With PET-OMat-S (machine-learned potential), we obtain for cubic neodymium iron oxide NdFeO3 (Pm-3m) (at 20 GPa) (remark: not the ground state) an average volume per atom of 10.4 Å³/atom. Experiment gives NdFeO3 (Pnma) at ambient pressure a volume of 11.82 Å³/atom (293 K, diffraction). With DFT-PBE, we obtain for orthorhombic yttrium scandium aluminum nitride YScAl2N4 (Pmm2) (-0.75% biaxial strain in the (100) plane) an average electron effective mass of 0.36 m_e.